Compound	Space group	Case	Theory	Remark	net magnetic moment μ [Bohr magnetons per atom]	observed
hexagonal ScMnGe(10$\bar{1}$0) surface	P$\bar{6}$2m	film thickness 22.6 Å	DFT-r2SCAN	-	1.2	-
tetragonal FeCo$_5$(101) surface	P4/mmm	film thickness 14.3 Å	HSE12	-	2.1	-
monoclinic Fe$_5$Co$_4$Ge	C2/m	-	WC	-	1.9	-
YMn2GeSi	-	(100)-oriented film, thickness ≈ 8 Å, Cr substituted for the outermost Mn	HSE03	-	1.4	-
Hf3Mn2Pd	P4/mmm	(110) surface, 6.7 Å film	DFT-r2SCAN	-	0.6	-
tetragonal CoNi$_3$	I4/mmm	-	HISS	doubtful: the run may have ended in a false, metastable or unconverged electronic or spin state	1.1	CoNi3 (alloy, Fm-3m): saturation moment per atom 0.9625 μB (magnetic induction)
orthorhombic MnCo$_2$(010) surface	Cmcm	film thickness 19.0 Å	DFT-r2SCAN	doubtful	2.2	-
monoclinic Cr$_2$MnZnF$_8$(100) surface	C2/m	film thickness 3.4 Å	DFT-PBEsol	not the ground state	0.9	-
tetragonal InMn$_2$Rh$_3$	P4/mmm	-	DFT-PBEsol	-	1.4	-
monoclinic NpSeO$_5$	P2$_1$/m	two-dimensional (2D) nanosheet, 2-layer slab	PBEsol+U+D4	-	0.1	-
rhombohedral Fe$_2$Co$_2$Ni(11$\bar{2}$0) surface	R3m	film thickness 7.4 Å	HSE12s	-	2.3	-
orthorhombic V$_2$TaNbO$_8$(001) surface	Immm	film thickness 10.0 Å	DFT-r2SCAN	-	0.3	-
tetragonal PtNi$_4$Cu$_4$(100) surface	I4/mmm	film thickness 15.2 Å	DFT-PBEsol	-	0.1	-
VSe5	Cmcm	sheet, 2 layers	r2SCAN+rVV10	-	0.2	-
rutile molybdenum dioxide(110) surface	-	film thickness 13.1 Å	HISS	-	0.7	-
tetragonal Mn$_3$Co$_4$Ga	I4/mmm	-	r2SCAN+rVV10	-	1.5	-